Simulation summary

- Ga3PSb2 in Imm2, -2.4% biaxial strain in the (010) plane: GW (G0W0@PBE) calculated band gap 0.78 eV
- cotunnite-type barium hydride, under uniaxial strain of -1.2% in the [100] direction: CHGNet 0.3.0+D3(BJ) (machine-learned potential) elastic strain energy 0.200 meV atom⁻¹, uniaxial stress σ (positive in tension) -0.268 GPa
- beta′-CdAg: GGA-PBE atomic volume 19.4 Å3/atom; vs lab value: volume 18.46 Å³/atom (diffraction)
- La₂YLuO₆ in No. 156: HSE calculated lowest direct bandgap 5.180 eV
- Al₂SeS, two-dimensional crystal: PW91 (remark: doubtful) ionization potential (IP) 6.08 eV
- SnMoTe₄ in No. 11, under an applied pressure of 1 GPa: PBE+D3(BJ) largest Sn–ligand distance in the first coordination shell 2.984 Å, volume strain ε_V -2.137 %
- Ga₆Al₂P₇As in No. 156, biaxial ε_∥ = +1.5%, (0001) plane: HSE06@PBE calculated lowest direct bandgap 1.865 eV
- NaCrSe2 in R-3m: revPBE (remark: doubtful: it includes the strain energy of another functional's geometry) formation energy -0.79 eV/atom
- Ca₄AlGa₃Si₄H₄ in No. 156: GGA-PBEsol (remark: without LO-TO splitting) highest Γ-point phonon frequency 1224 cm⁻¹
- GaAl₅As₆ in No. 8, under uniaxial strain of -2% in the [100] direction: PET-OMAD-S (machine-learned potential) atomic volume 22.7 Å3/atom
- CrB₄ (chromium tetraboride) in No. 58: r2SCAN+rVV10 (remark: doubtful: it includes the strain energy of another functional's geometry) formation energy -0.27 eV/atom
- AgGaO2 in P3m1: PBE+D3 calculated band gap 0.00 eV; vs lab value: AgGaO2 (R-3m): optical gap 2.38 eV (optical onset)